Simulation summary

Within EAM (force field), CoPt (space group Pm3̄m, no. 221) (remark: doubtful: the cell is unstable against strain in DFT) is found to have a Hill-averaged shear modulus GH of 40.95 GPa, a Young's modulus E in the Hill approximation of 116.0 GPa, a C11 of 245.6 GPa, a C12 of 226.7 GPa and a C44 of 95.85 GPa. Measurements on CoPt (phase not stated) find a Young's modulus of 196.13 GPa (tempered after quenching, partly ordered).

ZrNbN₂ (space group P6̄, no. 174) was studied in SevenNet-l3i5 (machine-learned potential), where its Hill-averaged shear modulus GH equals 105.5 GPa, its Young's modulus E in the Hill approximation equals 278.4 GPa, its C11 equals 390.6 GPa, its C12 equals 243.8 GPa, its C13 equals 133.7 GPa and its C33 equals 514.6 GPa.

gallium antimonide-I was studied in DFT (LDA), where its Hill-averaged shear modulus GH equals 34.52 GPa, its Young's modulus E in the Hill approximation equals 85.82 GPa and its E − EWZ equals -12.93 meV per atom. In the lab, it shows a shear modulus of 34.2 GPa (isotropic average of measured elastic constants) and a Young's modulus of 85 GPa (polycrystal, 298 K).

Within MACE-MPA-0 (machine-learned potential), Ta₆MnCoC₈ (space group C2/m, no. 12) is found to have a Hill-averaged shear modulus GH of 126.3 GPa and a Young's modulus E in the Hill approximation of 337.6 GPa.

Within DFT-r2SCAN, Mg2Ge (space group Fm-3m) (on the lattice of Mg2Sn) is found to have a Hill-averaged shear modulus GH of 30.89 GPa, a Young's modulus E in the Hill approximation of 65.32 GPa, a C11 of 77.15 GPa, a C12 of -1.68 GPa and a C44 of 26.22 GPa. Experimentally, unstrained Mg2Ge (Fm-3m) has a shear modulus of 46.8 GPa (Voigt average from measured stiffnesses), a C11 of 117.9 GPa (sound velocities), a C12 of 23 GPa and a C44 of 47 GPa (single crystal, 298 K, adiabatic).

Within DFT (LDA), zinc-blende SiGe (space group F-43m) is found to have a Hill-averaged shear modulus GH of 62.25 GPa, a Young's modulus E in the Hill approximation of 150.4 GPa, a C11 of 148.4 GPa, a C12 of 54.49 GPa and a C44 of 75.16 GPa.

In₂PSb (space group P3m1, no. 156) was studied in PET-OMAD-S (machine-learned potential), where its Hill-averaged shear modulus GH equals 20.45 GPa, its Young's modulus E in the Hill approximation equals 53.98 GPa, its C11 equals 78.15 GPa, its C12 equals 39.46 GPa, its C13 equals 28.85 GPa and its C33 equals 99.54 GPa.

Within PET-OMAD-S (machine-learned potential), chalcopyrite copper gallium telluride is found to have a Hill-averaged shear modulus GH of 22.43 GPa, a Young's modulus E in the Hill approximation of 58.99 GPa, a C11 of 71.36 GPa, a C12 of 44.30 GPa, a C13 of 43.94 GPa and a C33 of 71.36 GPa. When CuGaTe2 (I-42d) is measured, the Young's modulus is 60.4 GPa (chalcopyrite, ultrasound).

FeSi-type osmium monosilicide (space group P2₁3, no. 198) was studied in DFT-r2SCAN, where its Hill-averaged shear modulus GH equals 84.97 GPa, its Young's modulus E in the Hill approximation equals 226.4 GPa, its C11 equals 264.8 GPa, its C12 equals 205.0 GPa and its C44 equals 165.2 GPa.

luzonite-type In3GaAs4 (space group P-43m) was studied in DFT-PBE, where its Hill-averaged shear modulus GH equals 27.28 GPa, its Young's modulus E in the Hill approximation equals 69.50 GPa, its C11 equals 75.85 GPa, its C12 equals 38.84 GPa, its C44 equals 35.40 GPa and its Hill-averaged Poisson ratio equals 0.274.

La₂Ag₃Cu₃Al₄ (space group Amm2, no. 38) was studied in PET-OMAD-S (machine-learned potential), where its Hill-averaged shear modulus GH equals 40.70 GPa, its Young's modulus E in the Hill approximation equals 106.2 GPa, its Hill-averaged Poisson ratio equals 0.305, its isotropic aggregate VP equals 4.582 km/s, its vt (polycrystal) equals 2.428 km/s and its Debye temperature from elastic constants equals 308.1 K.

Within PET-OMat-S (machine-learned potential), RuCoSi4 (space group R-3m) is found to have a Hill-averaged shear modulus GH of 44.68 GPa, a Young's modulus E in the Hill approximation of 122.5 GPa, a C11 of 202.6 GPa, a C12 of 118.4 GPa, a C13 of 143.8 GPa and a C33 of 221.6 GPa.

Within PET-OMat-S (machine-learned potential), Sc2AlN3 (space group C2/m) is found to have a Hill-averaged shear modulus GH of 143.0 GPa, a Young's modulus E in the Hill approximation of 349.5 GPa, a maximum zone-centre vibrational frequency of the computational cell of 672.9 cm^-1 and an E − E(Immm ordering) of -7.938 meV per atom.

cubic perovskite AgMgF₃ (on the lattice of NaMgF3) was studied in PBE+D3(BJ), where its Hill-averaged shear modulus GH equals 42.93 GPa, its Young's modulus E in the Hill approximation equals 111.9 GPa, its C11 equals 170.5 GPa, its C12 equals 57.03 GPa and its C44 equals 35.58 GPa.

calcium titanate (space group Pm3̄m, no. 221) (on the lattice of SrTiO3) was studied in PW91, where its Hill-averaged shear modulus GH equals 97.17 GPa, its Young's modulus E in the Hill approximation equals 239.4 GPa, its C11 equals 285.8 GPa, its C12 equals 80.49 GPa and its C44 equals 93.68 GPa. Experiment gives unstrained CaTiO3 (Pnma) a shear modulus of 106 GPa (ultrasonic interferometry).

Ca₃GeS (space group Pm3̄m, no. 221) was studied in PET-OMAD-S (machine-learned potential), where its Hill-averaged shear modulus GH equals 27.51 GPa, its Young's modulus E in the Hill approximation equals 66.92 GPa, its C11 equals 112.0 GPa, its C12 equals 2.93 GPa and its C44 equals 16.74 GPa.